DFT results

GGA-PBEsol run on tetragonal MoCs2Br5I in No. 107, (001) in-plane biaxial strain of -2.25% finished: strain along the (001) plane normal = 2.639 %
MACE-MPA-0 (machine-learned potential) run on rhombohedral Ti2GaCuO6 in No. 146 finished: bulk modulus B0 = 175 GPa
HSE12s run on Ba6SiGeO2 in I-42m finished: calculated E_gap = 0.27 eV
PET-OMat-S (machine-learned potential) run on MoV2C in Cmcm (remark: without LO-TO splitting) finished: highest phonon wavenumber at q = 0 (without LO–TO splitting) = 548 1/cm
CHGNet 0.3.0 (machine-learned potential) run on La2Zr2O7 in Fd-3m, +1% biaxial strain in the (001) plane finished: ΔE vs. the undeformed cell = 1.939 meV atom⁻¹, ⟨σ∥⟩ (tension positive) = 2.160 GPa
HSE run on Fe2Co3Ga in C2/m finished: net magnetization = 1.95 μB per atom
HSE03 run on orthorhombic RuTe5 in No. 65 finished: calculated E_gap = 0.00 eV
r²SCAN run on orthorhombic Al2Se3 in No. 33, under uniaxial strain of -0.8% in the [100] direction finished: cell volume per atom = 21.9 A^3/atom; vs expt.: unstrained Al2Se3 (Cc): volume = 24.63 Å³/atom (diffraction)
optPBE-vdW run on monoclinic PdPt2TeSe5 in No. 8 finished: ΔHf = -0.33 eV per atom
GGA-PBEsol run on ZrTiMo2Si2 in Pmn21, on the lattice of HfZrMo2Si2 finished: bulk modulus B0 = 164 GPa
GGA-PBEsol run on hexagonal CrZr6Sb2 in No. 189, under uniaxial strain of -1.5% in the [1-100] direction finished: electronic DOS in a window of about ±0.2 eV centered on the Fermi energy = 0.882 states/eV per atom, ΔE vs. the undeformed cell = 1.678 meV atom⁻¹, uniaxial stress σ (positive in tension) = -1.758 GPa
rVV10 run on trigonal ZrWSTe3 in No. 156 finished: Hill-averaged shear modulus GH = 19.86 GPa, Hill-averaged Young's modulus = 50.18 GPa, C11 = 81.80 GPa, C12 = 25.40 GPa, C13 = 18.24 GPa, C33 = 45.53 GPa
DD-PBE0 run on CaTiAs2O8 in C2/m finished: calculated E_gap = 4.68 eV
vdW-DF-C09 run on tetragonal Sr2SiO4 in No. 139 finished: me* = 0.54 m_e
r²SCAN run on cubic C4H12Br4FeP in No. 216 finished: net magnetization = 0.23 μB per atom
PET-OMat-S (machine-learned potential) run on WNbTe4, ultrathin sheet finished: ΔHf = -0.27 eV per atom
GGA-PBEsol run on tetragonal Co2TiGe in No. 123 finished: electronic DOS in a window of about ±0.4 eV centered on the Fermi energy = 0.925 states/eV per atom, relative energy vs. Fm-3m ordering = 171.4 meV atom⁻¹
HSE run on tetragonal SnSeS in No. 127 finished: ΔHf = -0.16 eV per atom
r²SCAN run on rhombohedral Ga2Se3 in No. 148 finished: electronic DOS in a window of about ±0.2 eV centered on the Fermi energy = 0.141 states/eV per atom
PET-OMat-S (machine-learned potential) run on rhombohedral Sn4PbS5 in No. 166 finished: cell volume per atom = 25.4 A^3/atom
r²SCAN run on AgSn2Sb in P2/m, P2/m order with 67% unlike pairs (remark: doubtful) finished: electronic DOS in a window of about ±0.4 eV centered on the Fermi energy = 0.516 states/eV per atom, relative energy vs. R-3m ordering = 67.78 meV atom⁻¹
HSE06+SOC run on tetragonal MnH2 in No. 139 (remark: not the ground state) finished: net magnetization = 0.00 μB per atom
vdW-DF3-opt1 run on trigonal ZnO in No. 156 finished: calculated E_gap = 0.64 eV; vs expt.: ZnO (P63mc): band gap = 3.34 eV
vdW-DF2 run on C6H2B2Cl2O4 in P-1, at 2 GPa (remark: doubtful) finished: harmonic mean of the directional hole effective masses = 1.682 m_e
HSE run on hexagonal Sc2TlRbTe4 in No. 187 finished: bulk modulus B0 = 33 GPa
LDA+U run on triclinic C14H6Mn2O6 in No. 2, at a pressure of 1.5 GPa (remark: doubtful) finished: me* = 5.70 m_e
SevenNet-l3i5 (machine-learned potential) run on cubic NiKCl3 in No. 221, constrained to the KHgCl3 lattice finished: Hill-averaged shear modulus GH = 7.22 GPa, Hill-averaged Young's modulus = 18.91 GPa, C11 = 20.35 GPa, C12 = 14.57 GPa, C44 = 13.11 GPa, ν (Hill average) = 0.309
GGA-PBEsol run on Zn4BiSe2Cl in I4/mmm finished: ΔHf = -0.25 eV per atom
r²SCAN run on orthorhombic FeNb3ZrN5 in No. 44 finished: electronic DOS in a window of about ±0.2 eV centered on the Fermi energy = 0.350 states/eV per atom, spin polarisation near the Fermi level = -14.03 %, maximum atom-resolved spin moment = 3.092 Bohr magnetons
MACE-MPA-0 (machine-learned potential) run on trigonal Ni2PbCl6 in No. 162 finished: Hill-averaged shear modulus GH = 17.36 GPa, Hill-averaged Young's modulus = 45.59 GPa, C11 = 67.74 GPa, C12 = 32.34 GPa, C13 = 27.45 GPa, C33 = 58.02 GPa
GGA-PBEsol run on tetragonal FeRb2F5 in No. 123, under uniaxial strain of -3% in the [001] direction finished: cell volume per atom = 18.7 A^3/atom; vs expt.: unstrained FeRb2F5 (Pnma): volume = 16.48 Å³/atom (diffraction)
GGA-PBEsol run on HfZr3Co4Pd4In4 in P-43m, on the lattice of HfZr3Co4Ni4In4 finished: calculated E_gap = 0.00 eV